Within r2SCAN, As2EuIrRu in P4/nmm is found to have a bulk modulus of 92 GPa. In experiments on InNbO4 (P2/c), the bulk modulus is 179 GPa (powder, synchrotron X-ray diffraction under pressure). indium niobate in P2/c was studied in PBE, where its bulk modulus equals 161 GPa. Within r2SCAN, CaFe2Ge2Ni2Si2Y in P-4m2 is found to have a bulk modulus of 106 GPa. Within r2SCAN, CdLuMgY in F-43m is found to have a bulk modulus of 55 GPa.